As2 Cu1 Y1 (100) (P4/nmm, No. 129), d_slab = 7.7 Å | DFT (PBE) (remark: doubtful: it includes the strain energy of another functional's geometry) | surface energy γ 1.16 J/m2
In1 N5 Sc4 (R3̄m, No. 166), In_Sc⁰ center (site 2 of 2), 30-site supercell | hybrid DFT (HSE06) | theoretical maximum gap around the Fermi energy 1.939 eV | theoretical energy separation between the highest filled and lowest empty states 1.939 eV
Al3 Cu1 (C2/m, No. 12) | EAM (force field) | atomic volume 14.1 Å^3/atom
Ge2 O8 Si1 Sn1 (P1̄, No. 2) | DFT (PBE) | atomic volume 10.0 Å^3/atom
S1 Se1 Te2 Zn4 (Amm2, No. 38), V_Zn⁰ center (next to 2 S and 2 Te), vs. pure elements, 32 atoms/cell | DFT (PBE) | defect formation energy 2.28 eV
Mg2AgAu (P4/mmm) | DFT (PBEsol) (remark: doubtful: the cell and its end members may not have kept one structure) | energy relative to the composition-weighted average of MgAu and MgAg in their Pm3̄m forms -5.739 meV atom⁻¹
C1 Ge1 Si2 (Cm, No. 8), As_Ge center (site 3 of 4), 1 in every 8 substituted | PET-OMAD-S (machine-learned potential) | energy of substitution 0.09 eV
zirconium cobalt hydride (ZrCoH₃) (Cmcm, No. 63) | DFT-LDA | density of states within about 0.2 eV of the Fermi energy 0.465 states/eV per atom | spin polarization near the Fermi level 1.99 % | highest spin moment of any atom 0.423 μ_B
alpha-quartz SiO2 (P3121) | DFT (PBE) | enthalpy of formation -2.69 eV atom⁻¹ [observed: formation enthalpy -910.86 kJ/mol (trigonal, 298 K)]
Mo2 W3 (010) (Fmmm, No. 69), d_slab = 8.9 Å | DFT (r2SCAN) (remark: doubtful) | density of states within about 0.2 eV of the Fermi energy 0.786 states/eV per atom
Cu3HgC (R-3m) | DFT (PBEsol) | density of states within about 0.4 eV of the Fermi energy 0.307 states/eV per atom
Bi3 Sb1 Te6 (Cm, No. 8), isolated sheet, 1L | HSE03 | ionisation energy 5.51 eV
Co1 Ni1 Pt2 Si2 (112̄0) (R3m, No. 160), d_slab = 5.8 Å | DFT-LDA | work function φ 5.06 eV
titanium monoselenide (TiSe) (Pnma, No. 62), (001) face, d_slab = 6.2 Å | DFT (PBE) (remark: doubtful: it includes the strain energy of another functional's geometry) | surface energy γ 0.83 J/m2
C3 Ge1 Si4 Sn4 (Cm, No. 8) | DFT (PBE) | average distance between each Ge atom and its closest neighbour 1.997 Å | average distance between each Sn atom and its closest neighbour 2.315 Å
Co1 Ge1 Ti1 (P6̄2m, No. 189) | DFT (PBE) | magnetic moment 0.03 μB per atom
Bh CoPt (P6̄m2, No. 187) | DFT (r2SCAN) | density of states within about 0.2 eV of the Fermi energy 0.871 states/eV per atom | avg. Fermi velocity v_F 4.167 10⁵ m/s | spin polarization near the Fermi level -64.43 % | highest spin moment of any atom 2.146 μ_B [observed: CoPt (CuAuI type, P4/mmm): ordered moment 1.6 μB (for Co, ordered)]
purple plague (AuAl₂) | SevenNet-l3i5 (machine-learned potential) | atomic volume 18.6 Å^3/atom [observed: volume 18.00 Å³/atom (diffraction)]
Nb1 S4 Ta1 (P6̄m2, No. 187) | rev-vdW-DF2 (remark: doubtful) | density of states within about 0.4 eV of the Fermi energy 0.671 states/eV per atom
trigonal Se (P3121) | PET-OMAD-S+D3(BJ) (machine-learned potential) (remark: doubtful: it relaxed to a cell whose proportions differ from the given one's by over 8%) | atomic volume 22.4 Å^3/atom [observed: volume 26.10 Å³/atom (diffraction)]
Hf1 Se3 Te1 Zr1 (Pm, No. 6) | optB88-vdW | density of states within about 0.4 eV of the Fermi energy 0.144 states/eV per atom
In4GaP2As3 (Imm2), (100) surface, 6.4 Å film | DFT (r2SCAN) | conduction band minimum below the vacuum level 4.52 eV
Mg1 Ni2 P1 (100) (Pnma, No. 62), d_slab = 12.8 Å | DFT (PBEsol) | surface energy γ 1.64 J/m2
Sb4 Se3 Te3 (Pm, No. 6), isolated sheet, 1L | HSE06@PBE (remark: doubtful) | conduction band minimum below the vacuum level 4.42 eV
Mo1 Te4 Ti1 (P6̄m2, No. 187) | rev-vdW-DF2 | enthalpy of formation -0.40 eV atom⁻¹
C1 Ge3 (112̄0) (R3m, No. 160), d_slab = 7.3 Å | DFT (PBE) | mean nearest-neighbour distance 2.107 Å | geometric slab thickness excluding atomic radii 6.915 Å | minimum nearest-neighbour distance 1.937 Å
wurtzite gallium phosphide (112̄0), d_slab = 5.8 Å | DFT (PBEsol) | conduction band minimum below the vacuum level 4.60 eV [observed: GaP (cubic, F-43m): electron affinity 4 eV]
C1 P1 Zr3 (R3c, No. 161) | DFT (PBE) | enthalpy of formation -0.83 eV atom⁻¹
cesium dichloroiodide (CsICl₂) (R3̄m, No. 166), Cl_I⁰ center, 32-site supercell | HSE06@PBE | theoretical maximum gap around the Fermi energy 2.929 eV | theoretical energy separation between the highest filled and lowest empty states 2.929 eV
Br1 Cd1 S2 Sb1 (C2/m, No. 12), V_Sb⁰ center, 30-site supercell | PBE0 | theoretical maximum gap around the Fermi energy 2.090 eV | theoretical energy separation between the highest filled and lowest empty states 0.000 eV
Mo1 Se1 Te1 (Pmn2₁, No. 31), isolated sheet, 1L | PET-MAD-S 1.6+D3(BJ) (machine-learned potential) | enthalpy of formation -0.38 eV atom⁻¹
scandium aluminate (ScAlO₃) (R3c, No. 161) | DFT-LDA | hole effective mass m_h* harmonically averaged over directions 1.097 m_e